DFT results

- alpha-CaF2: r2SCAN V/N 13.4 Å^3/atom [experimental value: volume = 13.59 Å³/atom (diffraction)]
- B31 NiSi, -1% isotropic strain within the (100) plane: LDA V/N 11.5 Å^3/atom [experimental value: unstrained NiSi (Pnma): volume = 12.10 Å³/atom (diffraction)]
- CaNi4S2O6 (space group P-3m1, no. 164): r2SCAN V/N 12.5 Å^3/atom
- Nb2O5 (space group C2/m, no. 12), +2% [001] uniaxial strain: MS-B86bl (remark: doubtful: it relaxed to a cell whose proportions differ from the given one's by over 8%) V/N 18.5 Å^3/atom [experimental value: unstrained Nb2O5 (C2/m): volume = 14.64 Å³/atom (diffraction)]
- TiIrBi (space group F-43m, no. 216): PBEsol V/N 20.2 Å^3/atom
- YAuIn5 (space group P4/mmm, no. 123): r2SCAN+SOC V/N 24.3 Å^3/atom
- Mg3Cu2In (space group P4/mmm, no. 123), +0.75% isotropic strain within the (001) plane: PET-MAD-S 1.6 (machine-learned potential) V/N 17.6 Å^3/atom
- MgAg2SiTe4 (space group I-4, no. 82): PET-MAD-S 1.6 (machine-learned potential) V/N 31.2 Å^3/atom
- Cu2O (space group Pn-3m), +3% uniaxial strain along [110]: MS0 V/N 12.9 Å^3/atom [experimental value: unstrained Cu2O (Pn-3m): volume = 12.97 Å³/atom (diffraction)]
- ZrTi2InB (space group P4/mmm, no. 123): PBEsol V/N 17.1 Å^3/atom
- α-quartz SiO2 (space group P3221): r2SCAN V/N 12.7 Å^3/atom [experimental value: volume = 13.03 Å³/atom (diffraction)]
- La2AgGa3 (space group Cm, no. 8): HSE06 V/N 23.4 Å^3/atom
- PdAg (space group Pm-3m, no. 221): EAM (force field) V/N 16.0 Å^3/atom
- Mg5CdO6 (space group P-6m2, no. 187): SevenNet-0 (machine-learned potential) V/N 12.4 Å^3/atom
- Ta2TiW3 (space group Cmmm): SOGGA11 V/N 16.9 Å^3/atom
- Au2AgPd2Sn (space group P-4m2, no. 115): BEEF-vdW V/N 21.5 Å^3/atom
- Ti2BiAs3 (space group Fmm2): LDA V/N 17.9 Å^3/atom
- CSi5 (space group P3m1, no. 156): PBEsol V/N 16.5 Å^3/atom
- Cu6SnWSe4S4 (space group Imm2): r2SCAN+SOC V/N 21.1 Å^3/atom
- TiPt2S3Se3 (space group Cm), -0.75% biaxial strain in the (001) plane: rVV10 V/N 21.1 Å^3/atom
- CuZr2N (space group R-3m, no. 166): LDA V/N 14.7 Å^3/atom
- ScIn2AlN4 (space group Amm2), at 10 GPa: PET-OMat-S (machine-learned potential) V/N 13.4 Å^3/atom
- BaMgAg2In (space group I-4m2, no. 119): r2SCAN V/N 26.6 Å^3/atom
- ordered Al0.75In0.25As (space group P-43m, no. 215): LDA V/N 23.5 Å^3/atom
- Ta3Mo5 (space group Im-3m, no. 229): LDA V/N 15.7 Å^3/atom
- Y3Si (space group Pm-3m, no. 221): r2SCAN V/N 25.2 Å^3/atom
- Al3PO7 (space group R3m): r2SCAN+rVV10 V/N 10.1 Å^3/atom
- Cs2TeCl4Br2 (space group I4/mmm, no. 139): MS2 V/N 34.3 Å^3/atom
- ordered Fe3Al0.5Ga0.5Si2 (space group I4/mmm, no. 139), +3% [001] uniaxial strain: AM05 V/N 10.7 Å^3/atom
- In4NP3 (space group P-4m2, no. 115): PBEsol V/N 22.5 Å^3/atom
- ordered Mg0.5Cd0.5Te (space group R3m, no. 160), -2% [0001] uniaxial strain: HSE06 V/N 34.2 Å^3/atom
- CuAl (space group P6/mmm): optB86b-vdW V/N 15.1 Å^3/atom [experimental value: CuAl (C2/m): volume = 14.03 Å³/atom (diffraction)]